According to r2SCAN-L, CrB-type NiPr has a volume of 22.8 Å³ per atom. In the lab, NiPr (Cmcm) shows a volume of 22.06 Å³/atom (diffraction).
At the BEEF-vdW level, OsGe2 (C2/m, #12) shows a volume of 16.2 Å³ per atom.
According to HSE06, CuF (F-43m) has a volume of 14.4 Å³ per atom.
According to r2SCAN+D4, L10 PtMn has a volume of 14.6 Å³ per atom. In the lab, PtMn (P4/mmm) shows a volume of 14.66 Å³/atom (diffraction).
According to r2SCAN+rVV10, half-Heusler CoTiSb has a volume of 16.6 Å³ per atom.
According to PBE+D3, calcite-type VBO3 (R-3c) has a volume of 8.9 Å³ per atom. In the lab, VBO3 (R-3c) shows a volume of 8.64 Å³/atom (diffraction).
At the HSE06 level, B1 AgBr shows a volume of 24.9 Å³ per atom. Experimentally, AgBr (Fm-3m) has a volume of 24.04 Å³/atom (diffraction).
At the r2SCAN level, β-UO3 shows a volume of 15.4 Å³ per atom. When UO3 (Pm-3m) is measured, the volume is 18.06 Å³/atom (diffraction).
At the r2SCAN-L level, marcasite-type OsP2 shows a volume of 15.0 Å³ per atom. In the lab, it shows a volume of 14.64 Å³/atom (diffraction).
According to PBEsol, antifluorite Li2Te has a volume of 22.3 Å³ per atom. In experiments on Li2Te (Fm-3m), the volume is 22.93 Å³/atom (diffraction).
According to vdW-DF-cx, Cr (Im-3m) has a volume of 11.3 Å³ per atom. As measured, Cr (Im-3m) has a volume of 11.99 Å³/atom (diffraction).
At the rev-vdW-DF2 level, LaTi2Al20 (Fd-3m) shows a volume of 17.3 Å³ per atom. As measured, it has a volume of 17.52 Å³/atom (298 K, diffraction).
At the PBE+D3 level, Ni2Si (Pnma) shows a volume of 10.6 Å³ per atom. In the lab, it shows a volume of 10.92 Å³/atom (diffraction).
According to BEEF-vdW, β-KBH4 has a volume of 12.9 Å³ per atom. As measured, it has a volume of 12.01 Å³/atom (diffraction).
At the optB86b-vdW level, olivine-type Al2BeO4 shows a volume of 8.3 Å³ per atom. As measured, it has a volume of 8.16 Å³/atom (diffraction).
According to optB88-vdW, rock-salt EuTe has a volume of 34.4 Å³ per atom. Measurements on it find a volume of 35.68 Å³/atom (diffraction).
At the rVV10 level, Be4B (P4/nmm, #129) shows a volume of 7.8 Å³ per atom. Experiment gives it a volume of 8.00 Å³/atom (diffraction).
According to LDA, K2Si4O9 wadeite has a volume of 11.6 Å³ per atom. In experiments on it, the volume is 12.00 Å³/atom (diffraction).
At the PBE+D3 level, Bi12SiO20 (I23, #197) shows a volume of 15.7 Å³ per atom. Measurements on Bi12SiO20 (I23) find a volume of 15.63 Å³/atom (diffraction).
According to r2SCAN+rVV10, rhombohedral BiFeO3 (R3c) has a volume of 12.2 Å³ per atom. In the lab, it shows a volume of 12.48 Å³/atom (diffraction).
At the AM05 level, FeB-type LaSi shows a volume of 24.7 Å³ per atom. In experiments on it, the volume is 25.16 Å³/atom (diffraction).
According to optB88-vdW, In4(P2S6)3 (P21/c) has a volume of 22.9 Å³ per atom. As measured, In4(P2S6)3 (P21/c) has a volume of 22.39 Å³/atom (diffraction).
According to revPBE+D3, C15 Pt2Nd has a volume of 18.9 Å³ per atom. When it is measured, the volume is 18.98 Å³/atom (diffraction).
At the vdW-DF3-opt2 level, hcp Tb shows a volume of 30.7 Å³ per atom. Measurements on Tb (P63/mmc) find a volume of 31.97 Å³/atom (diffraction).
At the PBE+D3 level, α-AlH3 shows a volume of 8.0 Å³ per atom. Experimentally, AlH3 (Pnnm) has a volume of 9.52 Å³/atom (293 K, diffraction).
According to PBE+D3, triclinic Mo2Ag2O7 has a volume of 13.4 Å³ per atom. Experiment gives it a volume of 13.37 Å³/atom (diffraction).
At the PBE0 level, AlTa4C3 MAX phase shows a volume of 12.6 Å³ per atom. When it is measured, the volume is 12.64 Å³/atom (293 K, diffraction).
At the MS2 level, wurtzite-stannite CdCu2GeS4 (Pmn2_1, #31) shows a volume of 19.7 Å³ per atom. In the lab, CdCu2GeS4 (Pmn21) shows a volume of 19.85 Å³/atom (diffraction).
At the r2SCAN level, TaCl5 (C2/m) shows a volume of 28.7 Å³ per atom. Measurements on it find a volume of 26.38 Å³/atom (193 K, diffraction).
According to HSEsol, trirutile Ta2CoO6 has a volume of 11.2 Å³ per atom. Measurements on it find a volume of 11.43 Å³/atom (diffraction).
According to revPBE, GdIr2 (Fd-3m) has a volume of 18.6 Å³ per atom. When GdIr2 (Fd-3m) is measured, the volume is 17.93 Å³/atom (diffraction).
At the PBE level, rock-salt HfC (Fm-3m, #225) shows a volume of 12.6 Å³ per atom.